Calculated properties

Crystal, Symmetry, System, Method, Remark, Result, experimental value
Mn1 Ni2 Te3, "P21/m, monoclinic", -, r2SCAN+rVV10, -, volume 22.0 Å³ per atom, -
MgGeAs2, I-42d, -, HSEsol, -, computed least direct gap 1.57 eV; density 4.24 g/cm³; energy above competing phases 12 meV/atom, -
Sr2 Zn7, "R-3m, rhombohedral", (0001) facet, DFT (r2SCAN), -, work function 2.07 eV, -
Ca3 Fe2 O12 Si1 Zr2, "I41/acd, tetragonal", (110) facet, DFT (r2SCAN), may be polar, surface energy 1.54 J/m², -
In1 N1 O1 Zn1, "Pca21, orthorhombic", -, Boltzmann equation in r2SCAN+rVV10, -, "share of the lattice thermal conductivity that is tunnelling between modes at 300 K by the Boltzmann equation in r2SCAN 0.92 %; ratio of the best direction's lattice thermal conductivity to the worst's at 300 K by the Boltzmann equation in r2SCAN 1.23; lattice thermal conductivity in its worst direction at 300 K by the Boltzmann equation in r2SCAN 23.90 W/(m K); mean width of the phonons, as a share of their frequency, at 300 K by the Boltzmann equation in r2SCAN 0.69 %; mean lattice thermal conductivity at 300 K by the Boltzmann equation in r2SCAN 26.09 W/(m K)", -
Ga4 Ge1 Sb2 Se1, "I-4, tetragonal", -, G0W0 from r2SCAN (with r2SCAN's spin-orbit coupling added), -, computed least direct gap by G0W0 with spin-orbit coupling 0.64 eV; computed excess of the least direct gap over the band gap by G0W0 with spin-orbit coupling 0.00 eV, -
Be1 Cd3 S4, "Pmn21, orthorhombic", temperature: 300, Boltzmann equation in the hybrid HSE06, -, "mean lattice thermal conductivity at 300 K by the Boltzmann equation in HSE06 6.50 W/(m K); lattice thermal conductivity in HSE06 at 300 K in the worst direction 6.20 W/(m K); ratio of the lattice thermal conductivity in HSE06 at 300 K in the best direction to that in the worst 1.09; mean width of the phonons, as a share of their frequency, in HSE06 at 300 K 1.2 %; share of the lattice thermal conductivity that is tunnelling between modes at 300 K by the Boltzmann equation in HSE06 1.58 %", -
chalcopyrite CdGeAs2, -, -, Boltzmann equation in r2SCAN+rVV10, -, "share of the lattice thermal conductivity that is tunnelling between modes at 300 K by the Boltzmann equation in r2SCAN 1.72 %; ratio of the best direction's lattice thermal conductivity to the worst's at 300 K by the Boltzmann equation in r2SCAN 1.01; lattice thermal conductivity in its worst direction at 300 K by the Boltzmann equation in r2SCAN 6.99 W/(m K); mean width of the phonons, as a share of their frequency, at 300 K by the Boltzmann equation in r2SCAN 1.33 %; mean lattice thermal conductivity in r2SCAN with dispersion forces at 300 K 7.02 W/(m K)", "thermal conductivity 4 W/(m K) (polycrystal, 300 K)"
Ba2 Ge1 Te4, "P21/m, monoclinic", (010) facet, DFT (r2SCAN), -, surface energy 0.24 J/m², -
sarcopside-type Ni3(PO4)2, -, -, r2SCAN+U, -, volume 10.7 Å³ per atom, volume 10.65 Å³/atom (diffraction)
monoclinic FeAsO4, P21/c, (10-2) surface, r2SCAN+U, -, surface energy 0.77 J/m², -
Lu1 Rb1 Se3 Zn1, "Cmcm, orthorhombic", "gap: own, wavelength: 589, thickness: 500", r2SCAN with independent particles and r2SCANh's gap, -, spread of the onset of absorption between polarisations 0.18 eV; absorption coefficient at 589 nm 0.00 per μm; limiting solar efficiency of a film 500 nm thick 1.7 %; electronic permittivity by independent particles 5.14; Abbe number 14.8, -
Ag2CdSiS4, I-42m, -, DFT (r2SCAN), -, computed least direct gap 1.56 eV, "Ag2CdSiS4 (Pmn21): band gap 2.56 eV (powder, diffuse reflectance)"
Al1 Cu2 Ga1 S2 Te2, "C2, monoclinic", -, hybrid DFT (HSE06), -, computed least direct gap 1.63 eV; density 4.90 g/cm³; energy above competing phases 105 meV/atom, -
Au3 Sr2 Zn2, "Cmcm, orthorhombic", -, revTPSS, -, density 9.38 g/cm³; states at Fermi level 0.41 per eV per atom, -
Mg2CdS3, P-3m1, -, r2SCANh, -, volume 18.5 Å³ per atom, -
Fe4 Mn1 O8 Zn1, "F-43m, cubic", -, DFT (r2SCAN), -, net moment 1.07 μB per atom, "Mn0.5Zn0.5Fe2O4 (alloy, spinel, Fd-3m): saturation moment per atom 1 μB"
In3GaO6, Ia-3, "temperature: 300, mass of: Ga, mass: 50.9", "Boltzmann equation in PET-MAD, on a structure that the potential relaxed and DFT didn't, with Ga's mass set to 50.9", -, "share of the lattice thermal conductivity that is tunnelling between modes at 300 K by the Boltzmann equation in a learned potential, with one element's mass changed 12.24 %; share of the heat-carrying phonons' scattering that is by four-phonon collisions at 300 K by the Boltzmann equation in a learned potential, with one element's mass changed 2.8 %; free path beyond which half of the heat is carried at 300 K by the Boltzmann equation in a learned potential, with one element's mass changed 73.5 nm; lattice thermal conductivity along a at 300 K by the Boltzmann equation in a learned potential, with one element's mass changed 7.63 W/(m K); lattice thermal conductivity along b at 300 K by the Boltzmann equation in a learned potential, with one element's mass changed 7.63 W/(m K); lattice thermal conductivity along c at 300 K by the Boltzmann equation in a learned potential, with one element's mass changed 7.63 W/(m K)", -
Al2 Cu2 Se1 Te3, "C2, monoclinic", -, "strained cells' levels (r2SCAN, without spin-orbit coupling)", -, holes' deformation potential 1.3 eV, -
Ni2In-type MnNiGe, -, -, DFT (r2SCAN), -, density 7.89 g/cm³; energy above competing phases 39 meV/atom; cohesive energy 4.21 eV/atom; states at Fermi level 0.31 per eV per atom, -
AsHS2, Pna21, -, DFT (r2SCAN), -, bulk modulus 9 GPa, -
Br3 In1 Mg1, "Pnma, orthorhombic", -, r2SCAN+rVV10, -, density 4.47 g/cm³; energy above competing phases 4 meV/atom; cohesive energy 3.09 eV/atom, -
Ba1 O2 Rb2, "P-3m1, trigonal", -, r2SCAN+rVV10, -, volume 24.2 Å³ per atom, -
Ca1 Ge3 La1, "Fmmm, orthorhombic", -, DFT (PBEsol), -, volume 24.9 Å³ per atom, -